DFT results

With r2SCAN+SOC, we obtain for BeGaB (space group F-43m, cubic) a volume per atom of 10.3 Å^3/atom. Calculations on GeS2 (germanium(IV) sulfide) (space group P42/nmc, tetragonal) with LDA yield a volume per atom of 20.7 Å^3/atom. Measurements on GeS2 (I-42d) find a volume of 22.88 Å³/atom (diffraction).